DFT results

HSE06+D3 gives SrBi2O6 [P-31m] an average volume per atom of 15.4 Å^3/atom. Experimentally, it has a volume of 15.77 Å³/atom (diffraction).
r2SCAN meta-GGA predicts that perovskite CaMoO3 (non-spin-polarized) has a formation enthalpy of -2.57 eV per atom. Measurements on CaMoO3 (Pnma) find a formation enthalpy of -296 kcal/mol, or -2.57 eV/atom (298 K).